Formula & Space group & Case & Functional & Remark & Result & observed \\
\hline
AgCuSe4 (silver copper selenide) & P21/m, #11 & - & rev-vdW-DF2 & - & density 6.14 g/cm³; E_compound − E_competing phases 19 meV per atom; density of states at the Fermi level 0.17 per eV per atom & - \\
Ca3CoRhO6 (calcium cobalt rhodium oxide) & C2/c, #15 & - & r2SCAN+U & the magnetic order is undecided & magnetic moment 0.00 μB per atom & Ca3CoRhO6 (R-3c): saturation moment per atom 0.3636 μB (in a saturating field, field-induced saturation magnetisation) \\
Ga3AlO6 & R-3 & - & r²SCAN & - & magnetic moment 0.00 μB per atom & - \\
Ti3Re2Ni intermetallic & P4/mmm, #123 & - & r²SCAN & - & density 10.96 g/cm³; E_compound − E_competing phases 8 meV per atom; E_coh per atom 6.03 eV atom⁻¹; density of states at the Fermi level 0.61 per eV per atom & - \\
tricalcium aluminate (001) surface & I4/mmm, #139 & - & HSE06, as a correction to r2SCAN+rVV10 & - & IP (HSE06) 5.15 eV; depth of the HSE06 conduction band edge below the vacuum level at the most stable surface 0.90 eV & - \\
ordered Ga0.125Al0.875N & Cm, #8 & - & a search for surface states (r2SCAN) & may differ on a face or cut of like energy & calculated extent of unoccupied surface states into the band gap 1.10 eV; calculated in-gap extent of occupied surface states above the bulk VBM 0.36 eV; calculated energy range of the band gap covered by surface states 1.46 eV & - \\
Ca4AuZn3 intermetallic & Pmm2, #25 & (001) surface & RPBE & - & ΔE_N (RPBE) -0.73 eV & - \\
Cu2PSe3 (001) surface & C2/m, #12 & slab: large & r²SCAN & - & H adsorption energy (r2SCAN) 0.615 eV & - \\
YZr4Ru5 intermetallic & P4/mmm, #123 & (110) surface & r²SCAN & - & work function φ 4.01 eV & - \\
titanyl sulfate (100) surface & Pnma, #62 & - & r²SCAN & - & ionisation energy 8.77 eV & - \\
Mn2Fe3Ga3 intermetallic & Pmmm, #47 & - & r²SCAN & - & magnetic moment 1.69 μB per atom & - \\
hexagonal ZrO & P-62m & (10-11) surface & PBEsol & - & E_surf 1.72 J/m2 & - \\